DFT results

A15 AuTi$_{3}$ by optB88-vdW => formation energy -0.4 eV per atom
B1 CeS by r2SCAN+D4 => G (polycrystalline average) 45.8 GPa, E (polycrystalline average) 114 GPa, isotropic Poisson ratio ν 0.250, C$_{11}$ 202 GPa, C$_{12}$ 13.2 GPa, C$_{13}$ 13.2 GPa
rhombohedral B$_{4}$C by BLYP => C$_{33}$ 519 GPa, C$_{44}$ 155 GPa, C$_{66}$ 200 GPa
Ir$_{2}$EuSi$_{2}$ [I4/mmm, #139] by rVV10 => formation energy -0.9 eV per atom
FeAl2O4 [Fd-3m] by PBE0 => C$_{33}$ 274 GPa, C$_{44}$ 125 GPa, C$_{66}$ 125 GPa; vs observed: C44 133.5 GPa (hercynite, spinel, single crystal, 298 K)
Ca4Al6WO16 [I-43m] by revPBE => C$_{33}$ 103 GPa, C$_{44}$ 51.2 GPa, C$_{66}$ 51.2 GPa
Pt$_{2}$Tm [Fd$\bar{3}$m, #227] by vdW-DF2 (remark: 4f moments left out) => total magnetic moment per atom 0.0 μB/atom
BaKB$_{5}$O$_{9}$ [P2$_{1}$/c, #14], on the r2SCAN structure by B3LYP => calculated lowest direct bandgap 7.08 eV
hexagonal Mn5Si3 [P63/mcm] by vdW-DF-cx => average volume per atom 11 Å³/atom; vs observed: volume 12.44 Å³/atom (diffraction)
potassium red bronze (Mo$_{3}$KO$_{9}$) by HSEsol => calculated lowest direct bandgap 1.18 eV
cubic Laves phase Al$_{2}$La by MS2 => formation energy -0.5 eV per atom; vs observed: formation enthalpy -151 kJ/mol (cubic, 298 K)
RhCeAs [Pnma, #62] by DFT-PBE => total magnetic moment per atom 0.0 μB/atom